Simulation summary

[PBE] galena (PbS) (space group Fm-3m), +2.25% isotropic strain within the (001) plane: volumetric mass density = 7.080 g cm⁻³, average distance from each atom to its closest neighbor = 2.982 Å, shortest S nearest-neighbour distance = 2.982 Å, longest center-to-vertex distance in the S coordination polyhedron = 3.067 Å, perpendicular strain ε⊥ along the (001) normal = -0.582 %; vs experiment: unstrained PbS (cubic, Fm-3m): density 7500 kg/m³ (299 K)
[PBEsol] In4Ga2NSb5 (space group P3m1): volumetric mass density = 5.789 g cm⁻³, average distance from each atom to its closest neighbor = 2.566 Å, a-axis length = 4.336 Å, lattice parameter c = 21.52 Å, N-site bond length averaged over the 4 nearest neighbours = 2.385 Å
[PBEsol] rhombohedral GaScN2 (space group R-3m): volumetric mass density = 5.749 g cm⁻³, average distance from each atom to its closest neighbor = 2.163 Å
[PBEsol] ScTaP2 (space group P-6m2), P-6m2 order with 5% unlike pairs: volumetric mass density = 7.012 g cm⁻³, average distance from each atom to its closest neighbor = 2.539 Å, a-axis length = 3.624 Å, lattice parameter c = 23.97 Å
[PBE+D3(BJ)] hexagonal CdSnTe2 (space group P-6m2): volumetric mass density = 5.419 g cm⁻³, average distance from each atom to its closest neighbor = 2.873 Å, a-axis length = 4.479 Å, lattice parameter c = 17.15 Å, Cd-site bond length averaged over the 3 nearest neighbours = 2.742 Å
[LDA] rhombohedral GaLaO3: volumetric mass density = 7.480 g cm⁻³, average distance from each atom to its closest neighbor = 2.042 Å, a-axis length = 5.477 Å, lattice parameter c = 13.16 Å, La-site bond length averaged over the 6 nearest neighbours = 2.559 Å; vs experiment: a = 5.579, c = 13.54 Å (high-temperature, LaAlO3 type, high-temperature phase, hexagonal axes); GaLaO3 (perovskite, Pnma): density 7.208 g/cm³ (from unit-cell volume)
[PBEsol] rhombohedral TaZrC (space group R3m): volumetric mass density = 10.43 g cm⁻³, average distance from each atom to its closest neighbor = 2.201 Å, a-axis length = 3.199 Å, lattice parameter c = 15.32 Å, Zr-site bond length averaged over the 3 nearest neighbours = 2.279 Å
[PBEsol] hexagonal Pt2Si3 (space group P63/mmc): volumetric mass density = 9.973 g cm⁻³, average distance from each atom to its closest neighbor = 2.455 Å, a-axis length = 3.903 Å, lattice parameter c = 11.97 Å, mean first-shell distance at the Si site = 2.711 Å; vs experiment: Pt2Si3 (P63/mmc): a = 3.841, c = 11.924 Å (film, X-ray diffraction)
[PBE] Ge4Se3S (space group Pm-3m): volumetric mass density = 5.258 g cm⁻³, average distance from each atom to its closest neighbor = 2.806 Å, a-axis length = 5.611 Å, Ge-site bond length averaged over the 6 nearest neighbours = 2.806 Å
[PBEsol] TaNb2P3 (space group P3m1): volumetric mass density = 6.776 g cm⁻³, average distance from each atom to its closest neighbor = 2.400 Å, a-axis length = 3.350 Å, lattice parameter c = 23.17 Å, P-site bond length averaged over the 4 nearest neighbours = 2.419 Å
[PBEsol] KMnBi (space group P4/nmm): volumetric mass density = 5.697 g cm⁻³, average distance from each atom to its closest neighbor = 3.034 Å, a-axis length = 4.612 Å, lattice parameter c = 8.306 Å, Bi-site bond length averaged over the 4 nearest neighbours = 2.803 Å; vs experiment: a = 4.747 Å (295 K, neutron powder diffraction)
[r²SCAN] monoclinic In2La2N3F3 (space group Pm): volumetric mass density = 6.234 g cm⁻³, average distance from each atom to its closest neighbor = 2.220 Å, a-axis length = 5.690 Å, lattice parameter b = 3.735 Å, lattice parameter c = 7.604 Å, angle β between the conventional lattice vectors a and c = 91.63 degrees